With vdW-DF3-opt2, we obtain for Ba3Mg2Cu2Bi4 (P-3m1) (remark: without LO-TO splitting) a top zone-centre optical mode of 230 cm-1.
With rVV10, we obtain for C₈H₁₀INO (P-1, #2) (remark: without LO-TO splitting) a top zone-centre optical mode of 3136 cm-1.
With MACE-MPA-0 (machine-learned potential), we obtain for NiCo₂ (Fd-3m, #227) (remark: without LO-TO splitting) a top zone-centre optical mode of 414 cm-1.
With MACE-MPA-0 (machine-learned potential), we obtain for Ti3W3C4 (P3m1) (remark: without LO-TO splitting) a top zone-centre optical mode of 634 cm-1.
Calculations on Rb₂GeBr₂I₂ (I4/mmm, #139) with GGA-PBEsol (remark: without LO-TO splitting) yield a top zone-centre optical mode of 98 cm-1.
Calculations on cubic double perovskite Ba₂UZnO₆ ((001) in-plane biaxial strain of +1.5%) with GGA-PBEsol (remark: without LO-TO splitting) yield a top zone-centre optical mode of 731 cm-1. When unstrained Ba2UZnO6 (Fm-3m) is measured, the highest zone-centre phonon is 762 cm⁻¹ (powder, Raman).
With GGA-PBEsol, we obtain for BaSrScRuO6 (F-43m) (remark: not the ground state; without LO-TO splitting) a top zone-centre optical mode of 785 cm-1.
Calculations on GaSb ((001) in-plane biaxial strain of -1.6%) with PET-OMAD-S (machine-learned potential) (remark: without LO-TO splitting) yield a top zone-centre optical mode of 221 cm-1. Experiment gives unstrained GaSb (zinc blende, F-43m) a highest zone-centre phonon of 225.6 cm⁻¹ (Raman scattering).
Calculations on Ta2Nb2VN5 (P-6m2) with PET-OMAD-S (machine-learned potential) (remark: without LO-TO splitting) yield a top zone-centre optical mode of 624 cm-1.
With r2SCAN+D3(BJ), we obtain for C₁₄H₃₀Cl₂N₄O₈ (P1, #1) (pressurized to 4 GPa) (remark: doubtful: the cell isn't fully relaxed; without LO-TO splitting) a top zone-centre optical mode of 3507 cm-1.
Calculations on H₅AsCl₂ (Imm2, #44) with r2SCAN+D3(BJ) (remark: without LO-TO splitting) yield a top zone-centre optical mode of 2224 cm-1.
With MACE-MPA-0 (machine-learned potential), we obtain for AgAuGa2S8 (P-1) (remark: without LO-TO splitting) a top zone-centre optical mode of 462 cm-1.